DFT results

With rVV10, we obtain for 2H-tantalum disulfide (uniaxial strain ε = -1.5% along [11-20]) (remark: without LO-TO splitting) a top zone-centre optical mode of 385 cm^-1. In experiments on unstrained TaS2 (2H, P63/mmc), the highest zone-centre phonon is 400 cm⁻¹ (Raman spectroscopy). Calculations on ordered Mg0.6Zn0.4O (R-3m) with WC yield a harmonic average of the effective mass of holes over crystal directions of 1.121 m_0. With HSE06+BSE, we obtain for As1 Lu1 O6 Sr2 (Fm-3m) a n at 589 nm including e–h interaction of 2.046. With r2SCAN, we obtain for ordered Hf0.5Zr1.5GeN (P3m1) an electrical resistivity at 300 K of 23.7 μΩ cm.